First-principles data

1. Ga4Te2SeS [Pm], under uniaxial strain of +2% in the [010] direction, other dimensions fixed: vdW-DF-cx computed bandgap energy 0.35 eV
2. Sn3ZrSe8 [P-3m1]: HSE06+D3 (remark: doubtful: the k-points may have missed a band edge, or a crossing of bands) computed bandgap energy 0.94 eV
3. Zr3S4SeTe [P3m1]: HSE06+D3(BJ) computed bandgap energy 0.00 eV
4. ordered Al0.8Ga0.2Sb [I-4]: DD-r2SCANH computed bandgap energy 1.69 eV [measured: Al0.8Ga0.2Sb (alloy, F-43m): band gap = 1.49 eV (300 K, cast ingot, p-type 8.6e17 to 2.8e18 cm-3, optical)]
5. Bi3SbO2S4 [Cm]: HSE06 computed bandgap energy 2.02 eV
6. GaB2P2Sb [P3m1]: HSE06 computed bandgap energy 0.91 eV
7. Mo4ZrHfO16 [Pm], (001)-plane biaxial strain: +0.8%: mBEEF computed bandgap energy 3.60 eV
8. tetragonal RuTa, under uniaxial strain of +1.5% in the [001] direction, other dimensions fixed: HSE06 computed bandgap energy 0.00 eV
9. tungsten(IV) telluride [P-6m2], (0001)-plane biaxial strain: -0.5%: r2SCAN computed bandgap energy 1.09 eV [measured: WTe2 (1T' monolayer, Pmn21): band gap = 0.06 eV (monolayer, film, doped, ARPES)]
10. 8H-carborundum, (11-20)-plane biaxial strain: -2.4%: r2SCAN computed bandgap energy 1.83 eV [measured: unstrained SiC (8H, P63mc): band gap = 2.86 eV (indirect, exciton gap)]
11. MoWSSe2Te [P3m1]: HSE06+D3(BJ) computed bandgap energy 0.00 eV
12. TaNiSr2O6 [Fm-3m], spin polarisation off: PBEsol computed bandgap energy 0.00 eV
13. Al4In3AsP6 [R3m]: HSE06 computed bandgap energy 1.30 eV
14. uranium trisilicide [Pm-3m], (001)-plane biaxial strain: +1.5%: LDA+SOC computed bandgap energy 0.00 eV [measured: unstrained USi3 (Pm-3m): band gap = 0 eV (a metal, no gap)]
15. CS2 [R-3c]: SCAN+rVV10 computed bandgap energy 3.14 eV
16. Mo3WSSe7 [P3m1]: rVV10 computed bandgap energy 0.54 eV
17. MgZrS2 [P63/mmc]: HSE06 computed bandgap energy 0.80 eV
18. Al3GaSbAs3 [P3m1]: r2SCAN+D3(BJ) computed bandgap energy 0.37 eV
19. ordered Mg0.875Zn0.125 [P-6m2], uniaxial strain ∥ [1-100]: +0.5%: HSE12s computed bandgap energy 0.00 eV
20. BaSiO3 [P212121], -2.4% biaxial strain in the (100) plane: PBEsol computed bandgap energy 4.85 eV
21. SnHgSTe [P2_1/m]: rMS-RPBEl computed bandgap energy 0.00 eV
22. Hg2MgS3 [Cc], uniaxial strain ∥ [010]: +1.2%: CAM-B3LYP computed bandgap energy 4.15 eV
23. Ta2Sn3S10 [P-3m1]: vdW-DF3-opt1 computed bandgap energy 0.00 eV
24. AuCaGe2 [Cmcm]: TASK computed bandgap energy 0.00 eV
25. Sr2BiPO6 [Cmc21]: HSE06 computed bandgap energy 4.43 eV
26. ordered Ga0.8Al0.2Sb [Cm], uniaxial strain ∥ [0001]: +0.75%: PBEsol (remark: doubtful: it relaxed to a cell whose proportions differ from the given one's by over 8%) computed bandgap energy 0.11 eV [measured: Ga0.8Al0.2Sb (alloy, F-43m): band gap = 0.94 eV (300 K, cast ingot, p-type 8.6e17 to 2.8e18 cm-3, optical)]
27. Cd2BiPSe6 [Cmc21]: HSE06 computed bandgap energy 1.46 eV
28. IrMo3Ta4 [Pmmm], (001)-plane biaxial strain: +2.4%: r2SCAN computed bandgap energy 0.00 eV
29. ordered AlSb0.875As0.125 [Fmm2]: RS-DDH computed bandgap energy 1.57 eV
30. RhCoNaF6 [P312]: PBEsol+U computed bandgap energy 1.71 eV
31. MnCu5P [P4/mmm]: WC computed bandgap energy 0.00 eV
32. HgCdMg4Te6 [P1]: GW (G₀W₀@r2SCAN) computed bandgap energy 2.70 eV